compound  space group  case  functional  result  experiment
willemite-II N4Si3  #220  C at the N position, 1 in 16  HSE06@PBE  theoretical width of the largest electronic gap close to E_F 2.401 eV; theoretical E_LUMO − E_HOMO 2.258 eV; total magnetic moment per cell 1 Bohr magnetons; maximum local spin moment 0.221 Bohr magnetons  undoped N4Si3 (amorphous): band gap 5.0 eV (approximate value)
S3Sb4Te3  -  I at the Te position (site 1 of 3) in a sheet, 1 in 6  HSE06  theoretical width of the largest electronic gap close to E_F 1.045 eV; theoretical E_LUMO − E_HOMO 0.000 eV  -
zinc blende GaP  #216  -  mBJ  theoretical width of the largest electronic gap close to E_F 2.415 eV; theoretical E_LUMO − E_HOMO 2.415 eV  band gap 2.2 eV (zincblende, 300 K)
AlInP2  #115  Ge at the P position, 6.25% Ge  r2SCAN+D3(BJ)  theoretical width of the largest electronic gap close to E_F 1.516 eV; theoretical E_LUMO − E_HOMO 0.000 eV  Al0.5In0.5P (alloy, F-43m): smallest direct gap 2.69 eV (film, 5 K)
Al3GaO6  #146  -  r2SCAN+D3(BJ)  theoretical width of the largest electronic gap close to E_F 5.655 eV; theoretical E_LUMO − E_HOMO 5.655 eV  Al3GaO6 (alloy, R-3c): band gap 7.88 eV (film, XPS energy-loss onset)
Ga4SSe2Te  #156  -  HSE06@PBE  theoretical width of the largest electronic gap close to E_F 1.208 eV; theoretical E_LUMO − E_HOMO 1.208 eV  -
GeSi  #1  In at the Si position (site 5 of 5), 1 in 15  r²SCAN  theoretical width of the largest electronic gap close to E_F 0.548 eV; theoretical E_LUMO − E_HOMO 0.000 eV  Si0.5Ge0.5 (alloy, amorphous): optical gap 1.43 eV (film, hydrogenated a-Si,Ge:H, about 50 at.% Ge, magnetron sputtered, Tauc plot)
Be2Cd3Te6Zn  #1  neutral Zn on the Be site (site 2 of 2), 36-atom cell  HSE06@PBE  theoretical width of the largest electronic gap close to E_F 2.241 eV; theoretical E_LUMO − E_HOMO 2.241 eV  -